Calculated properties

The (100) surface of Zn3SeTe2 (Imm2) (6.3 Å film) was studied in HSE06@PBE, where its electron affinity χ equals 3.41 eV.
InAlS₃ (R32, No. 155) was studied in GGA-PBEsol, where its me* equals 0.14 m₀.
Within PBE+D3(BJ), ordered NbS₀.₅Se₁.₅ (P3m1, No. 156) (remark: doubtful) is found to have an electronic density of states near the Fermi level (within about 0.4 eV) of 0.705 states/eV per atom.
the vacancy-ordered double perovskite Cs₂WCl₆(110) surface (Fm3̄m, No. 225) (3.6 Å slab) was studied in r²SCAN, where its workfunction equals 4.01 eV.
Within LDA, ordered SrZr₀.₅Ti₀.₅O₃ (I4/m, No. 87) is found to have a calculated band gap Eg of 2.57 eV.
the ordered Cd₀.₅Zn₀.₅S₀.₅Se₀.₅(112̄0) surface (P3m1, No. 156) (4.1 Å slab) was studied in LDA, where its calculated band gap Eg equals 2.49 eV. Experiment gives Cd0.5Zn0.5S0.5Se0.5 (wurtzite, P63mc) a band gap of 2.43 eV (film, 300 K, optical transmission).
Within GGA-PBEsol, the neutral Ge self-interstitial in HfGeSi₄N₈ (I4̄, No. 82) (supercell size: 28 atoms) is found to have a calculated largest eigenvalue gap in the neighborhood of the Fermi level of 0.458 eV and a calculated electronic gap between occupied and empty levels of 0.458 eV.
Within optB86b-vdW, the bcc W(111) surface (7.3 Å slab) is found to have a workfunction of 4.48 eV. In the lab, the (111) surface of W (Im-3m) shows a work function of 4.47 eV (single crystal, (111) face, clean surface).
Fe substituting for W in a sheet of VWS₂Se₂ (Fe doping level: 16.7%) was studied in GGA-PBEsol (remark: doubtful), where its vertical height h between the lowest and highest atoms equals 3.155 angstrom, its average of the 6 shortest interatomic distances from the doping site equals 2.325 angstrom and its relative change in area per atom equals -1.113 %.
Within GGA-PBEsol, ordered Hf₀.₅Zr₀.₅SeTe (Pm, No. 6) (remark: doubtful: the k-mesh, or the interpolation on it, may be too coarse) is found to have an electronic density of states near the Fermi level (within about 0.2 eV) of 0.224 states/eV per atom.
ordered CdSe₀.₁S₀.₁Te₀.₈ (Cm, No. 8) was studied in PET-MAD-S 1.6 (machine-learned potential), where its VRH shear modulus G equals 12.67 GPa, its VRH Young's modulus equals 34.39 GPa, its Γ-point frequency of the computational cell's topmost phonon branch equals 252.6 cm^-1, its energy relative to the composition-weighted average of Cd₅SeTe₄ and Cd₅STe₄ in their R3m forms equals -0.467 meV atom⁻¹, its Poisson's ratio from the Hill-averaged bulk and shear moduli equals 0.357 and its longitudinal sound speed in the polycrystalline material equals 3.190 km s⁻¹.
Within PBE+D3(BJ), a 2D sheet of 3R-MoS₂ (R3m, No. 160) (number of layers: 5) (remark: doubtful) is found to have an electron affinity χ of 4.52 eV. In the lab, MoS2 (P63/mmc) shows an electron affinity of 4 eV.
Within GGA-PBE, InGaPSb (R3m) is found to have a cell parameter a of 4.286 angstrom, a unit-cell edge length c of 21.42 angstrom, a density of 4.929 g cm⁻³, a mean NN distance of 2.594 angstrom and a shortest interatomic distance of 2.557 angstrom.
Within GGA-PBE, the beta-Y₂Si₂O₇(110) surface (C2/m, No. 12) (10.8 Å slab) is found to have an electron affinity χ of 2.08 eV.
B2 LaZn was studied in GGA-PBE, where its electronic density of states near the Fermi level (within about 0.4 eV) equals 1.002 states/eV per atom, its VRH shear modulus G equals 24.98 GPa, its VRH Young's modulus equals 63.58 GPa, its elastic constant C11 equals 67.54 GPa, its elastic constant C12 equals 36.18 GPa and its elastic constant C44 equals 34.13 GPa.
the L12 ZrIr₃(111) surface (Pm3̄m, No. 221) (13.8 Å slab) was studied in rev-vdW-DF2, where its electronic density of states near the Fermi level (within about 0.2 eV) equals 0.964 states/eV per atom.
Within GGA-PBEsol, a neutral vacancy on the Ti sublattice (8-fold site) in D88 Ti₅Si₃ (supercell size: 32 atoms) is found to have an avg. 1NN radial relaxation around the defect (+ outward, − inward) of -0.068 angstrom and a displacement d_max of the most displaced host atom of 0.123 angstrom.
the TiNbO₄(100) surface (I4̄m2, No. 119) (7.8 Å slab) was studied in GGA-PBEsol, where its specific surface energy equals 0.66 J/m2.
A neutral vacancy on the Sb sublattice (next to 6 In) in InSb (Cmcm, No. 63) (antimony-rich, 24 atoms/cell) was studied in GGA-PBE, where its defect formation enthalpy ΔHf equals 0.69 eV.
Within GGA-PBE, the YbZrSi₂(010) surface (Amm2, No. 38) (8.2 Å slab) is found to have an electronic density of states near the Fermi level (within about 0.2 eV) of 0.784 states/eV per atom.
SrMgF₄ (P4/mmm, No. 123) was studied in GGA-PBEsol, where its elastic constant C11 equals 126.2 GPa, its elastic constant C12 equals 72.53 GPa, its elastic constant C13 equals 48.06 GPa, its elastic constant C33 equals 200.9 GPa and its elastic constant C44 equals -662.0 GPa.
Within PW91, MnP-type NiSi (Pnma, No. 62) (remark: doubtful: it includes the strain energy of another functional's geometry) is found to have a formation energy from the elements of -0.48 eV atom⁻¹. In experiments on it, the formation enthalpy is -20.6 kcal/mol (298 K).
Within GGA-PBEsol, the InBiGaAlSb₄(100) surface (I4̄, No. 82) (12.8 Å slab) is found to have a calculated band gap Eg of 0.57 eV.
A neutral N vacancy (site 3 of 8) in In3Al5N8 (Pm) (32-atom cell) was studied in GGA-PBE (remark: doubtful), where its total spin moment per cell equals 0.138 μ_B and its largest atomic spin magnetic moment equals 0.053 μ_B.